Benchmark for Eu2Os3B5 (C2)

Volume: lab: 14.34 Å³/atom (diffraction) | calculated: DFT (r2SCAN) 14.26 Å³/atom; PBE+U 14.64 Å³/atom; DFT (PBE) 14.38 Å³/atom